Q: What does PBE give for tetragonal SrTiGe (P4/nmm, No. 129)?
A: The mean atomic volume is 28 Å3/atom.

Task: estimate the r2SCAN result for rhombohedral La4Cu3ReO12 (R3m, No. 160).
Answer: mean atomic volume 15 Å3/atom

Q: What does PBE give for tetragonal Co2AsO6 (P42/mnm, No. 136)?
A: The mean atomic volume is 9 Å3/atom.

Task: estimate the r2SCAN result for trigonal BaAlSiH (P3m1, No. 156).
Answer: mean atomic volume 21 Å3/atom

Task: estimate the r2SCAN+U result for K3Cr4F12 (Pmm2).
Answer: mean atomic volume 14 Å3/atom

Q: What does r2SCAN give for tetragonal YZrGe (P4/nmm, No. 129)?
A: The mean atomic volume is 23 Å3/atom.

Q: What does r2SCAN give for tetragonal Sc2Rh5CuB2 (I4/mmm, No. 139)?
A: The mean atomic volume is 14 Å3/atom.

Q: What does PBE give for 1:2 ordered perovskite barium magnesium tantalate?
A: The mean atomic volume is 14 Å3/atom.
When it is measured, the volume is 13.65 Å³/atom (diffraction).

Q: What does r2SCAN give for CuSiAsSe (Pmn21)?
A: The mean atomic volume is 21 Å3/atom.

Task: estimate the r2SCAN result for trigonal CaAl2Si2 (P-3m1, No. 164) (no spin).
Answer: mean atomic volume 21 Å3/atom
When CaAl2Si2 (P-3m1) is measured, the volume is 21.11 Å³/atom (diffraction).

Task: estimate the r2SCAN result for Ca3AlAs3 (Pnma).
Answer: mean atomic volume 25 Å3/atom

Task: estimate the r2SCAN result for cubic Mo3Ni2N (P4132, No. 213).
Answer: mean atomic volume 12 Å3/atom
Experimentally, it has a volume of 12.17 Å³/atom (diffraction).

Task: estimate the r2SCAN result for Mg2BeN2 (P21/c).
Answer: mean atomic volume 11 Å3/atom

Q: What does r2SCAN give for cubic Hf4Rh5Sn4 (P-43m, No. 215)?
A: The mean atomic volume is 20 Å3/atom.

Q: What does HSE06 give for Pb2As2O7 (C2/m)?
A: The mean atomic volume is 17 Å3/atom.

Task: estimate the r2SCAN+rVV10 result for monoclinic Gd(OH)2Cl (P21/m, No. 11).
Answer: mean atomic volume 12 Å3/atom
As measured, it has a volume of 12.16 Å³/atom (293 K, diffraction).

Q: What does r2SCAN give for orthorhombic Gd2BeO4 (Pna21, No. 33)?
A: The mean atomic volume is 11 Å3/atom.

Q: What does PBE give for monoclinic strontium selenite (SrSeO3) (P21/c, No. 14)?
A: The mean atomic volume is 17 Å3/atom.
As measured, SrSeO3 (P21/m) has a volume of 15.29 Å³/atom (295 K, diffraction).

Task: estimate the PBEsol result for monoclinic Ca2Cu3O6 (P2/m, No. 10).
Answer: mean atomic volume 13 Å3/atom

Task: estimate the r2SCAN+rVV10 result for Rb2O (Pnma).
Answer: mean atomic volume 23 Å3/atom
In experiments on Rb2O (Fm-3m), the volume is 25.52 Å³/atom (diffraction).

Task: estimate the PBE result for trigonal Li2TiN2 (P-3m1, No. 164).
Answer: mean atomic volume 9 Å3/atom

Q: What does r2SCAN+U give for NiCrO(PO4) (C2/c)?
A: The mean atomic volume is 11 Å3/atom.

Q: What does r2SCAN give for hexagonal rubidium phosphide (Rb3P) (P63/mmc, No. 194)?
A: The mean atomic volume is 41 Å3/atom.

Task: estimate the PBE result for tetragonal CsAg2VS4 (I-42m, No. 121).
Answer: mean atomic volume 26 Å3/atom